Calculated properties

Formula, Symmetry, System, lab value, Functional, Remark, Highest optical phonon frequency at Γ [cm^-1]
rhombohedral ordered In0.5Ga0.5P, R3m, on the lattice of InGaAs2, "unstrained In0.5Ga0.5P (alloy, F-43m): highest zone-centre phonon = 372 cm⁻¹ (infrared transmission)", GGA-PBEsol, without LO-TO splitting, 318
tetragonal ordered Mg0.25Zn0.25Cd0.25Hg0.25Se, I-4, -, -, HSE, without LO-TO splitting, 272